DFT results

[PET-MAD-S 1.6 (machine-learned potential)] cubic perovskite calcium tin oxide: GH = 95.80 GPa, Hill-averaged Young's modulus = 240.9 GPa, c11 = 338.4 GPa, c12 = 78.66 GPa, c44 = 78.02 GPa; vs experiment: CaSnO3 (Pnma): shear modulus 89.3 GPa (powder, ultrasonic interferometry)
[DFT-PBE] Ti₂SnSrSe₆ in P4/mmm, at 6 GPa: relative volume variation = -7.677 %
[DFT-PBE] Ti₂CaO₅ in Pmmn, at 5 GPa: largest Ti–ligand distance in the first coordination shell = 2.044 angstrom, relative volume variation = -8.140 %
[PET-OMAD-S (machine-learned potential)] Cd₇S₅Se₂ in I-4m2: cell volume per atom = 25.7 Å³/atom
[DFT-PBE] GaAlO3 in Cm, +0.5% biaxial strain in the (001) plane: cell volume per atom = 10.4 Å³/atom
[rev-vdW-DF2+U] NiNaKF₄ in I4mm: magnetization M = 0.29 μB/atom
[SevenNet-l3i5 (machine-learned potential)] Al₂ScLaO₆ in Fm-3m: K0 = 205 GPa
[PBEsol+D3] RbHS (rubidium hydrogen sulfide) in P2₁/m, on the lattice of KHS: computed Eg^dir = 3.217 eV
[PBE+D3(BJ)] zinc-blende gallium(III) arsenide, -3% uniaxial strain along [111]: cell volume per atom = 23.0 Å³/atom; vs experiment: unstrained GaAs (F-43m): volume 22.59 Å³/atom (diffraction)
[DFT-r2SCAN] GeBi2Sb2Te7 in P3m1, +3% biaxial strain in the (0001) plane (remark: doubtful: the gap is so narrow that the bands may be inverted): directionally averaged hole effective mass (harmonic mean) = 0.055 mₑ
[PET-OMat-S (machine-learned potential)] Co₂RuNb in P4/mmm: formation energy per atom = -0.13 eV atom⁻¹
[PBE+D3(BJ)] TiBi₂HgO₆ in P4mm, at 4 GPa: cell volume per atom = 14.5 Å³/atom